{"formula": "rhombohedral Mn2SbBi", "sg": "R-3m, No. 166", "case": "same cell size and shape as Sc2SbBi", "xc": "DFT-PBEsol", "DOS within ~0.2 eV of EF [states/eV per atom]": 0.408, "⟨vF⟩ [10⁵ m/s]": 6.900, "near-EF spin polarization [%]": 34.16, "isotropic shear modulus μ (Hill approximation) [GPa]": 16.77, "Hill Young's modulus EH [GPa]": 42.50, "stiffness matrix element C11 [GPa]": 52.04}
{"formula": "orthorhombic Hf2FeIr3", "sg": "Cmmm, No. 65", "case": "+0.75% [001] uniaxial strain", "xc": "DFT-PBEsol", "cell volume per atom [Å³ per atom]": 15.4}
{"formula": "tetragonal Sc5MnPd4", "sg": "P4/mmm, No. 123", "case": "ferromagnetic (110) planes stacked antiferromagnetically", "xc": "DFT-r2SCAN", "net magnetic moment μ [μB/atom]": 0.00}
{"formula": "orthorhombic TaNi3", "sg": "Pmmn, No. 59", "xc": "DFT (LDA)", "cell volume per atom [Å³ per atom]": 11.6, "measured": "volume = 12.22 Å³/atom (diffraction)"}
{"formula": "Hf5C4S", "sg": "R-3m", "xc": "OFR2", "DOS within ~0.2 eV of EF [states/eV per atom]": 0.419}
{"formula": "hexagonal NpAlGa", "sg": "P6/mmm, No. 191", "case": "biaxial ε∥ = +3.6%, (0001) plane", "xc": "HISS", "remark": "doubtful: the cells may be in different spin or electronic states, so their differences needn't come from the stated change", "DOS within ~0.4 eV of EF [states/eV per atom]": 0.438, "near-EF spin polarization [%]": 15.34, "largest single-site spin moment (m_max) [μ_B]": 3.909}
{"formula": "fcc Ir", "sg": "Fm-3m, No. 225", "case": "biaxial ε∥ = +3%, (110) plane", "xc": "optB88-vdW", "cell volume per atom [Å³ per atom]": 15.3, "measured": "unstrained Ir (Fm-3m): volume = 14.15 Å³/atom (diffraction)"}
{"formula": "rhombohedral TlRbSn2O3", "sg": "R-3m, No. 166", "xc": "DFT-r2SCAN", "E_onset (α = 10 μm⁻¹) [eV]": 1.945, "reflectance R at λ = 589 nm [%]": 28.66, "n(589 nm)": 2.989, "optical constant k at λ = 589 nm": 0.920, "n(193 nm)": 1.579, "optical constant k at λ = 193 nm": 1.186}